Within r²SCAN with spin-orbit coupling, ΔSCF scaled to measurement, Na3LuCl6 (P21/c) is found to have an energy of Bi³⁺'s A band in absorption of 3.82 eV.
LiInMo₂O₈ (lithium indium molybdenum oxide) (C2/c) was studied in DFT (r2SCAN), where its volume equals 11 Å³ per atom. In the lab, it shows a volume of 11.33 Å³/atom (diffraction).
Hf₂Pd intermetallic (I4/mmm) was studied in DFT (r2SCAN), where its volume equals 19 Å³ per atom. Experimentally, it has a volume of 19.48 Å³/atom (diffraction).
Within r²SCAN+rVV10, BaCuSb (barium copper antimonide) (P6₃/mmc) is found to have a density of 6.22 g/cm³, an energy above competing phases of -22 meV/atom, a cohesive energy of 3.89 eV/atom and a states at Fermi level of 0.06 per eV per atom.